Simulation summary

trigonal SnV2S5Te (P3m1, #156) | r2SCAN+D3(BJ) | DOS within ~0.2 eV of EF: 0.123 states/eV per atom | spin polarisation near the Fermi level: 84.74 % | max. atomic spin moment ms: 1.260 μB
GeSiO4 (P-421m), -1.6% biaxial strain in the (100) plane | GGA-PBEsol | ε(0): 12.2
tetragonal TeO2 (P-421m, #113) | DSH | calculated band gap Eg: 4.78 eV; vs experimental value: TeO2 (amorphous): optical gap = 3.44 eV
trigonal Cd2Zn6S5Te3 (P3m1, #156) | EV93 | calculated band gap Eg: 0.32 eV
monoclinic Zr2PtPd (P21/m, #11) | MACE-MPA-0 (machine-learned potential) | softest optical mode frequency at q = 0 (negative if unstable): 50.69 cm⁻¹
NaSrTiBiO6 (F-43m) | DD-r2SCANH | calculated min. direct gap: 3.059 eV
hexagonal YNi3B2 (P6/mmm, #191) | HSE06 hybrid DFT | calculated band gap Eg: 0.00 eV
cubic Ca6Cd2N (Fm-3m, #225), (111) biaxial strain, ε = +0.5% | HSE06 hybrid DFT | calculated band gap Eg: 0.00 eV
trigonal Hf3SnSe7Te (P3m1, #156), (0001) biaxial strain, ε = +1.6% | rev-vdW-DF2 | calculated band gap Eg: 0.00 eV
rhombohedral Fe3Sn2 (R-3m, #166), 1.5 GPa | GGA-PBEsol | volume: 15.3 Å^3/atom
cubic Zr4Fe7Ge6 (Im-3m, #229), (001) biaxial strain, ε = +1.5% | r2SCAN meta-GGA | DOS within ~0.4 eV of EF: 0.773 states/eV per atom | spin polarisation near the Fermi level: -41.39 % | max. atomic spin moment ms: 2.758 μB | strain energy: 2.597 meV atom⁻¹ | ⟨σ∥⟩ (tension positive): 2.260 GPa
tetragonal TiRuCu (I4mm, #107) | MACE-MPA-0 (machine-learned potential) | heat of formation: -0.26 eV per atom
Eu3SnZnTe5 (R3m), +1.5% biaxial strain in the (0001) plane | GGA-PBEsol | volume: 30.9 Å^3/atom
CdSnSTe (Cm) | HSE06 hybrid DFT | calculated band gap Eg: 0.00 eV
monoclinic FeCo4Ni8 (C2/m, #12) | SevenNet-l3i5 (machine-learned potential) | softest optical mode frequency at q = 0 (negative if unstable): 94.32 cm⁻¹
tetragonal Pt3AgCd2 (P4/mmm, #123) | PET-OMAD-S (machine-learned potential) (remark: without LO-TO splitting) | highest-frequency Γ mode without LO–TO splitting: 186 cm⁻¹
hexagonal Ni3Sn | AM05 | DOS within ~0.2 eV of EF: 0.619 states/eV per atom
rhombohedral Co5Al2 (R-3m, #166) | GGA-PBEsol | DOS within ~0.2 eV of EF: 1.281 states/eV per atom | spin polarisation near the Fermi level: -71.20 % | max. atomic spin moment ms: 1.619 μB
W3MoS8 (P-6m2) | HSE03 | calculated min. direct gap: 1.751 eV; vs experimental value: Mo0.25W0.75S2 (alloy, P63/mmc): optical gap = 1.9 eV (1 layer, reflectance contrast at room temperature)
tetragonal NaAuC2 (P4/mmm, #123), (001) biaxial strain, ε = +1% | SCAN+rVV10 | calculated min. direct gap: 1.152 eV
triclinic Cs2BaO2 (P-1, #2) | MACE-MPA-0 (machine-learned potential) (remark: without LO-TO splitting) | highest-frequency Γ mode without LO–TO splitting: 371 cm⁻¹
rhombohedral Pb2Si7C (R3m, #160) | PET-OMat-S (machine-learned potential) | bulk modulus K: 70 GPa
tetragonal BaLaTi2S5 (P4/mmm, #123) | HSE06 hybrid DFT | calculated band gap Eg: 0.00 eV
C6Ge3Si5 (R3m) | PET-OMAD-S (machine-learned potential) | softest optical mode frequency at q = 0 (negative if unstable): -50.84 cm⁻¹
cubic Sc3Al (Pm-3m, #221), in the Sc3Sn lattice | HSEsol | C44: 51.14 GPa | ν (Hill average): 0.212 | longitudinal wave velocity of the polycrystalline aggregate: 6.177 km s⁻¹ | isotropic aggregate VS: 3.733 km s⁻¹ | Debye characteristic temperature from elastic data: 435.7 K
FeIr3 (Pm-3m), -1.6% uniaxial strain along [001] | PBEsol+SOC | DOS within ~0.4 eV of EF: 1.094 states/eV per atom | max. atomic spin moment ms: 2.219 μB | largest orbital moment magnitude on any atom: 0.097 μB
rhombohedral Sn3Be2Se3Te2 (R3m, #160), 4 GPa | r2SCAN meta-GGA | DOS within ~0.2 eV of EF: 0.293 states/eV per atom
hexagonal CuS (P63/mmc, #194) | rSCAN (remark: doubtful: it includes the strain energy of another functional's geometry) | relative energy vs. the C2/m polymorph: 73.04 meV atom⁻¹
Ni2GeO4 (Fd-3m) | GGA-PBEsol | isotropic shear modulus μ (Hill approximation): 75.01 GPa | polycrystalline Young's modulus (Hill): 200.7 GPa | C11: 303.2 GPa | C12: 158.1 GPa | C44: 76.70 GPa | max. atomic spin moment ms: 1.562 μB; vs experimental value: ordered moment = 2.2 μB (spinel, for Ni, neutron diffraction)
cubic ScB12 | HISS | volume: 7.6 Å^3/atom; vs experimental value: volume = 7.80 Å³/atom (diffraction)
rhombohedral In4AlN4Sb (R3m, #160), (0001) biaxial strain, ε = +1% | r2SCAN meta-GGA | volume: 17.8 Å^3/atom
triclinic Al4BiAs2 (P1, #1) | r2SCAN meta-GGA | DOS within ~0.4 eV of EF: 0.210 states/eV per atom